Simulation summary

Sr3Ni2O5 [Immm], -1.2% biaxial strain in the (100) plane
functional: PET-OMat-S (machine-learned potential)
E_strained − E_unstrained: 2.866 meV atom⁻¹
mean in-plane stress (negative in compression): -2.731 GPa

zincblende indium nitride
functional: GGA-PBE
V/N: 16.1 Å^3/atom
measured: InN (P63mc): volume = 15.39 Å³/atom (diffraction)